First-principles data

hybrid DFT (HSE06) run on LiScGe₂O₆ in R3 finished: calculated bandgap energy = 4.87 eV
DFT (r2SCAN) run on Hf2MoRe3 in Amm2 finished: volume = 17.3 Å^3/atom
DFT-PBE run on AlTaO₄ in Cmmm finished: crystallographic density D_x = 7.09 g/cc, energy relative to competing phases = 68 meV per atom, energy of cohesion = 6.87 eV/atom; vs experiment: AlTaO4 (alumotantite, Pbcn): density = 7.47 g/cm³
r2SCAN+U run on K₄Co₃FeO₈ in P-4 finished: net magnetization = 0.06 μB/atom
r2SCAN+U+rVV10 run on CsMnBr₃ in P6₃/mmc finished: crystallographic density D_x = 4.42 g/cc, energy relative to competing phases = -33 meV per atom; vs experiment: density = 4.34 g/cm³ (CsNiCl3 type, X-ray density)
a learned potential, on a structure that the potential relaxed and DFT didn't run on MnVSiO₅ in Cc finished: equilibrium volume V_0 from ML force field relaxation only (no DFT relaxation) = 11.41 Å^3/atom, E_f (MLIP energy and geometry, not DFT-relaxed) = -2.618 eV/atom, ΔE_MLIP vs. competing phases (MLIP-relaxed, not DFT-relaxed) = 67 meV per atom
DFT-PBE run on Hf₂WCoB₄ in Immm finished: volume = 11.8 Å^3/atom
r2SCAN+rVV10 run on Rb₂Pd₃Se₄ in Fmmm finished: net magnetization = 0.00 μB/atom
hybrid DFT (HSE06) run on V₂O₅ in C2/m finished: calculated bandgap energy = 3.54 eV; vs experiment: V2O5 (Pmmn): band gap = 2.06 eV (powder, diffuse reflectance)
r2SCAN+D3 run on alpha-NaOH finished: formation enthalpy = -1.47 eV/atom; vs experiment: formation enthalpy = -425.61 kJ/mol (298.15 K)
DFT (r2SCAN) run on FeGeO₃ in P-1 finished: volume = 10.0 Å^3/atom; vs experiment: FeGeO3 (C2/c): volume = 11.36 Å³/atom (diffraction)
vdW-DF3-opt2 run on OsSbS in P21/c finished: net magnetization = 0.00 μB/atom